Calculated properties

vdW-DF3-opt2 run on TaVNi2Al2 (P-4m2) (remark: without LO-TO splitting) finished: highest Γ-point phonon frequency = 364 cm-1
HSE06 run on RbAlSbH (P3m1) finished: unit-cell edge length a = 4.416 angstrom, c lattice constant = 6.390 angstrom, mass per unit volume = 3.620 g/cm3, average nearest-neighbor distance = 2.191 angstrom, mean nearest-neighbour distance of Al = 1.651 angstrom
DSH run on LiAg2Al3O6 (C2/m), on the lattice of LiAg2Ga3O6 finished: calculated minimum vertical band gap = 4.116 eV
PBEsol+DMFT run on MnNi2Ga (P4/mmm), keeping the MnIr2Ga lattice finished: largest lasting magnetic moment of any d shell in the paramagnetic regime = 3.802 Bohr magnetons, largest equal-time local magnetic moment of any d shell = 3.908 Bohr magnetons
PBEsol run on ReAlB4 (P6/mmm) (remark: without LO-TO splitting) finished: highest Γ-point phonon frequency = 865 cm-1
LDA run on half-Heusler TaRuSb finished: cell volume per atom = 18.7 Å3/atom
DSH run on Cu2CdI4 (I-42m) finished: calculated minimum vertical band gap = 3.778 eV
PET-OMAD-S (machine-learned potential) run on Ba3Al2Zn (P4/mmm) finished: B0 = 25 GPa
PBEsol run on NbRh (P2/m) finished: cell volume per atom = 15.4 Å3/atom [lab value: NbRh (P4/mmm): volume 15.38 Å³/atom (diffraction)]
r2SCAN run on K2NiCl4 (P4/mmm) finished: polycrystalline shear modulus in the Voigt-Reuss-Hill approximation = 9.86 GPa, Young's modulus (Voigt–Reuss–Hill average) = 24.57 GPa, c11 = 35.26 GPa, c12 = 4.09 GPa, c13 = 9.59 GPa, c33 = 28.42 GPa
HSEsol run on MgYAgAu (I4/mmm) finished: B0 = 79 GPa
r2SCAN-L run on Ni3PdIn4 (Im-3m) finished: cell volume per atom = 16.1 Å3/atom